First-principles data

* TaMo7 [C2/m]: r²SCAN minimum first-shell distance around Ta 2.744 angstrom, d_max from Ta to its first coordination shell 2.764 angstrom
* Al2NP [P3m1], P = 15 GPa: PBE+D3 (remark: without LO-TO splitting) ω_max(Γ) 716 cm⁻¹
* ruthenium (Ru): GFN1-xTB (tight binding) atomic volume 14.1 Å3/atom [lab value: volume 13.55 Å³/atom (diffraction)]
* CoAlO3 [R-3]: GGA-PBEsol (remark: without LO-TO splitting) ω_max(Γ) 722 cm⁻¹
* Li2PbGeS4 [I-4], -3% (001) biaxial strain: PBE+D3 computed smallest direct gap 1.640 eV
* WTeO6 [P4mm]: PET-OMat-S (machine-learned potential) (remark: doubtful) lowest zone-center optical phonon frequency (negative if imaginary) 65.75 cm⁻¹
* ordered AlAs0.5Sb0.5 [R3m], +2.4% (10-10) biaxial strain: revPBE+D3(BJ) atomic volume 26.1 Å3/atom
* rocksalt aluminum nitride, P = 3 GPa: r²SCAN ε_∞ (isotropic average) 4.722 [lab value: AlN (P63mc) at ambient pressure: electronic permittivity 4.6]
* Sn2Si [Imma], uniaxial strain ε = +1% along [010]: GFN1-xTB (tight binding) atomic volume 29.3 Å3/atom
* Ba3In2O3Se3 [Imm2], fixed Ba3In2O3S3 cell: r²SCAN (remark: doubtful) harmonic mean of the directional hole effective masses 0.599 m_e
* ordered ZnS0.75Se0.25 [P3m1]: GGA-PBE computed VBM–CBM gap 1.44 eV
* Ta2NbN3 [P-3m1]: PET-OMat-S (machine-learned potential) lowest zone-center optical phonon frequency (negative if imaginary) 68.68 cm⁻¹
* Cu3Cl2Br [I4/mmm]: GFN1-xTB (tight binding) (remark: without LO-TO splitting) ω_max(Γ) 230 cm⁻¹
* KY2CuS4 [Cmcm], -0.5% (001) biaxial strain: GGA-PBE (remark: doubtful: the differences between the cells may be largely numerical noise or rounding) harmonic mean of the directional hole effective masses 0.648 m_e
* orthorhombic zinc germanium nitride [Pna21]: GGA-PBEsol unit-cell parameter a 5.447 angstrom, lattice parameter b 6.412 angstrom, c 5.189 angstrom, density 6.085 g/cm^3, avg. NN distance r_NN 1.899 angstrom, shortest interatomic distance involving Zn 2.020 angstrom [lab value: a = 5.467, b = 6.446, c = 5.191 Å (powder XRD, on the paper's own axes)]
* SnGe5Se2Te4 [Cm], +2% uniaxial strain along [001]: GGA-PBE harmonic mean of the directional hole effective masses 0.231 m_e, energy difference ΔE with respect to the unstrained lattice 2.093 meV atom⁻¹, uniaxial stress (tension positive) 1.193 GPa